| Crystal | Symmetry | Case | Method | Theoretical band gap [eV] | observed |
|---|---|---|---|---|---|
| ordered HgSe<sub>0.125</sub>Te<sub>0.875</sub> | P-4m2 | - | DFT-HSE06 | 0.00 | - |
| NbV5 | P-3m1 | - | r²SCAN+SOC | 0.00 | - |
| N4 Ti1 V1 Zr2 | P3m1 | lattice fixed to that of Zr<sub>2</sub>TiNbN<sub>4</sub> | HISS | 0.00 | - |
| Al1 As4 Ga1 In1 Y1 | Pm | - | DD-r²SCANH | 1.33 | - |
| B4P3Sb | P3m1 | - | PBE0-1/3 | 1.73 | - |
| Al1 Ge1 La1 | I4<sub>1</sub>md | lattice fixed to that of LaNiGe | DFT-HSE06 | 0.00 | unstrained Al1 Ge1 La1 (I41md): band gap = 0 eV (a metal, no gap) |
| Ba3 Hf1 O9 Zr2 | P-3m1 | - | evGW0@r²SCAN | 5.10 | - |
| Ba1 Bi2 In2 S10 Sr3 | Cm | - | DFT-r2SCAN | 1.92 | - |